## Pb2TlKBr6 in R3
DFT-PBEsol results
atomic volume: 37 Å^3/atom

## Pd2Ge in P63/mmc
PET-OMat-S (machine-learned potential) results
atomic volume: 15 Å^3/atom

## C6H12Se2 in P-1, P = 1 GPa
rVV10 results
atomic volume: 10 Å^3/atom

## wolframite-type NbScO4
MACE-MPA-0 (machine-learned potential) results
atomic volume: 12 Å^3/atom

## PtNb2Zr in Ama2, P = 3 GPa
DFT-PBEsol results
atomic volume: 17 Å^3/atom

## MnFe2Al in F-43m
DFT (LDA) results
remark: not the ground state; doubtful: the run may have ended in a false, metastable or unconverged electronic or spin state
atomic volume: 11 Å^3/atom

## Ag3Au2Ni4 in C2/m
PET-OMat-S (machine-learned potential) results
atomic volume: 15 Å^3/atom

## Nb3TiC2Sn2 in P3m1
DFT-HSE06 results
atomic volume: 15 Å^3/atom

## Sn2Eu3Se2Te3 in C2/m
DFT-PBEsol results
atomic volume: 30 Å^3/atom

## CaBi2NbO6 in R3
DFT-PBEsol results
atomic volume: 14 Å^3/atom

## Sn2PbCaO6 in Pmm2, P = 3 GPa
DFT-PBEsol results
atomic volume: 13 Å^3/atom

## chalcopyrite AlAgTe2, P = 3 GPa
DFT-r2SCAN results
atomic volume: 29 Å^3/atom
expt.: AlAgTe2 (I-42d) at ambient pressure: volume = 29.31 Å³/atom (diffraction)

## Zn6Ir3Ta2Hf in Cmm2
DFT-r2SCAN results
atomic volume: 15 Å^3/atom

## Co7Ti in Fm-3m, under biaxial strain of -2.25% in the (001) plane
MEAM (force field) results
atomic volume: 11 Å^3/atom

## α-Zn3P2 in P42/nmc, at 20 GPa
DFT-PBEsol results
atomic volume: 15 Å^3/atom
expt.: Zn3P2 (P42/nmc) at ambient pressure: volume = 18.59 Å³/atom (diffraction)

## MoNb2HfC4 in C2/m, uniaxially strained by -0.75% along [001]
PET-MAD-S 1.6 (machine-learned potential) results
atomic volume: 11 Å^3/atom

## HgZnGe2P3As in P1
DFT-PBEsol results
atomic volume: 22 Å^3/atom

## ZrAu3NaSe2S2 in Cmm2
vdW-DF-cx results
atomic volume: 25 Å^3/atom

## Cr5Ta4Ti in P4/mmm
PET-OMat-S (machine-learned potential) results
atomic volume: 15 Å^3/atom

## C6H11NO5 in P1, P = 2 GPa
DFT (LDA) results
atomic volume: 7 Å^3/atom
expt.: C6H11NO5 (P1) at ambient pressure: volume = 8.15 Å³/atom (150 K, diffraction)

## CeCs2Br6 in P-3m1
PET-OMat-S (machine-learned potential) results
atomic volume: 41 Å^3/atom

## LuSrF5 in Immm
DFT-r2SCAN results
atomic volume: 19 Å^3/atom

## Hg2SnPb2Se5 in I4mm
DFT-PBEsol results
atomic volume: 26 Å^3/atom

## La4Ge2SSe in Cmmm, P = 0.5 GPa
DFT-HSE06 results
atomic volume: 28 Å^3/atom

## NaF5 in I41/amd, P = 20 GPa
MACE-MPA-0 (machine-learned potential) results
atomic volume: 10 Å^3/atom

## Mg4Pd3Cu in R-3m
PET-OMat-S (machine-learned potential) results
atomic volume: 16 Å^3/atom

## gamma-Fe, uniaxially strained by -0.5% along [110]
MACE-MPA-0 (machine-learned potential) results
atomic volume: 10 Å^3/atom
expt.: unstrained Fe (Fm-3m): volume = 11.58 Å³/atom (diffraction)

## BaAgNiAl5 in C2/m, -1.5% uniaxial strain along [010]
DFT-PBEsol results
atomic volume: 19 Å^3/atom

## COS in R3m, P = 4 GPa
DFT (LDA) results
atomic volume: 15 Å^3/atom

## CdCaPH in P63mc
MS0 results
atomic volume: 19 Å^3/atom

## TiHfCSi in R3m
DFT-PBEsol results
atomic volume: 14 Å^3/atom

## NiCo2Ru3WTi in I212121, P = 4 GPa
DFT-PBEsol results
atomic volume: 12 Å^3/atom